Calculated properties

r²SCAN gives Sm2ZnIn [P4/mmm] a net magnetization of 3.00 Bohr magnetons per atom.

PBEsol gives CoAl [P4/mmm] a formation enthalpy of -0.62 eV/atom. As measured, CoAl (Pm-3m) has a formation enthalpy of -110 kJ/mol, or -0.56 eV/atom (thermochemical measurement).

PBEsol gives rhombohedral BaMg2Sb2O8 [No. 148] an electron band mass of 0.37 m_e.

HSE06 gives trigonal Sr2CaO3 [No. 164] (-0.5% biaxial strain in the (0001) plane) a computed minimum vertical band gap of 5.041 eV.

HSE06 gives tetragonal Si7C [No. 115] (remark: doubtful) a computed bandgap energy of 0.31 eV.

TASK gives tetragonal ordered Mg0.5Zn0.5O [No. 115] a computed bandgap energy of 3.58 eV. Experiment gives Mg0.5Zn0.5O (alloy) a band gap of 4.5 eV (film, metastable solid solution).

HSE06 gives hexagonal BaPt3Ag2 [No. 191] (on the lattice of BaPt3Cu2) a lowest optical phonon frequency at Γ (imaginary shown as negative) of 52.80 cm⁻¹.

r²SCAN+rVV10 gives Heusler Co2MnSb [No. 225] (at 6 GPa) a DOS near E_F (about ±0.2 eV) of 0.187 states/eV per atom, an average electron speed at the Fermi level of 8.480 10⁵ m/s, a spin polarization near the Fermi level of 99.98 % and a largest local spin magnetic moment μ_spin of 3.608 Bohr magnetons.

r²SCAN predicts that hexagonal W3Te4 [No. 176] has a lowest optical phonon frequency at Γ (imaginary shown as negative) of 47.11 cm⁻¹.

evGW0@r²SCAN predicts that InGa5P4As2 [P3m1] (on the lattice of InAl5P4As2) has a computed minimum vertical band gap of 1.367 eV.

PBEsol predicts that tetragonal Ba2InO3F [No. 129] (+2% biaxial strain in the (001) plane) has a lowest optical phonon frequency at Γ (imaginary shown as negative) of 39.10 cm⁻¹, an average ε_∞ of 3.982, a mean long-wavelength refractive index of 1.995 and a birefringence n_∥ − n_⊥ relative to the optic axis of -0.058.

MS-PBEl predicts that trigonal CoNi2InSb [No. 156] has a DOS near E_F (about ±0.2 eV) of 0.729 states/eV per atom.